Computed values

[PBEsol] tetragonal BiMg14LiO16 (P4/mmm), (001) biaxial strain, ε = -2%: a-axis lattice constant = 8.412 Å, c-axis lattice parameter = 4.376 Å, density = 4.356 g/cc, ⟨dNN⟩ = 2.022 Å, minimum distance from Li to its nearest neighbors = 2.144 Å, maximum first-shell bond length around lithium = 2.188 Å
[PBE] Hf2Ti2Mn5Ni3 (P63/mmc): volume per atom = 13 Å³/atom
[rev-vdW-DF2] Tl2SiF6 (Fm-3m): direction-averaged hole mass mh (harmonic mean) = 1.133 m₀
[LAK] monoclinic Zn2HgCd3S6 (Cm): direction-averaged hole mass mh (harmonic mean) = 0.475 m₀
[r²SCAN] monoclinic Hf2W3Si10 (C2/m): average nearest-neighbor distance at the 10-coordinate Hf site = 2.714 Å
[r²SCAN] CuAu-type GaInAs2: volume per atom = 26 Å³/atom
[PBEsol] AlB2-type HfB2 (P6/mmm), -3% uniaxial strain along [0001]: avg. transverse strain εT = 0.635 %
[PBEsol] tetragonal HfVCrN3 (I4mm) (remark: doubtful): density = 9.225 g/cc, ⟨dNN⟩ = 2.005 Å, a-axis lattice constant = 3.026 Å, c-axis lattice parameter = 12.72 Å, average nearest-neighbor distance at the 6-coordinate V site = 2.132 Å
[SevenNet-l3i5 (machine-learned potential)] trigonal MnCr2Sb3 (P-3m1), (0001) biaxial strain, ε = +1%: E_strain = 1.244 meV atom⁻¹, ⟨σ∥⟩ (tension positive) = 1.016 GPa
[r²SCAN] trigonal Si3C2Ge (P3m1): DOS near EF (about ±0.4 eV) = 0.126 states/eV per atom
[PBEsol] MoWSe4, two-dimensional crystal, uniaxially strained by +2.25% along a shortest lattice vector: conduction band minimum below the vacuum level = 3.8 eV
[PBE] monoclinic InSbTe3 (Cc): volume per atom = 39 Å³/atom
[PBE] cubic LaAs (F-43m): G_VRH = 3.94 GPa, modulus of elasticity (Hill average) = 11.46 GPa, ΔE relative to the B1 phase = 486.2 meV atom⁻¹
[HSE06@PBE] trigonal Zn2SSe (P3m1), uniaxial strain ε = +3% along [11-20]: calculated electronic band gap = 2.3 eV
[HSE06] Pb4SSe3 (P4/mmm): calculated Eg (direct) = 0.607 eV
[PBE] rhombohedral Pb2Pd3S2 (R-3m), uniaxial strain ε = -2% along [11-20]: volume per atom = 22 Å³/atom
[PBEsol] orthorhombic Hf2BiKO6 (Amm2), (100) in-plane biaxial strain of +1.5%, no out-of-plane cell relaxation (remark: doubtful): E_strain = 5.835 meV atom⁻¹
[PBEsol+D3] rhombohedral CuSbOS (R3m): electron effective mass m* = 0.56 m₀
[SevenNet-0 (machine-learned potential)] ZnSiN2 (R3m): volume per atom = 11 Å³/atom
[revPBE] cubic SnPdNi2 (F-43m): DOS near EF (about ±0.2 eV) = 0.700 states/eV per atom, mean magnitude of the group velocity on the Fermi surface = 4.900 10⁵ m/s
[MACE-MPA-0+D3(BJ) (machine-learned potential)] trigonal PtSnS4 (P-3m1): incompressibility = 48 GPa
[GW (G₀W₀@PBE)] rhombohedral AlGaAsSb (R3m): calculated electronic band gap = 1.0 eV
[PBEsol] InAlP2 (R3m), on the lattice of GaAlP2: lowest optical-branch frequency at the BZ center (negative for an imaginary mode) = 47.61 cm⁻¹, ε∞ (isotropic average) = 9.123, static refractive index n(0) averaged over directions = 3.020, signed birefringence (nε − nω) = 0.047 [experiment: InAlP2 (alloy, F-43m): refractive index = 2.9251 (film, at 1735.21 nm, spectroscopic ellipsometry at 1.735 µm)]
[PBE] trigonal Ga6PAs3Sb2 (P3m1): volume per atom = 21 Å³/atom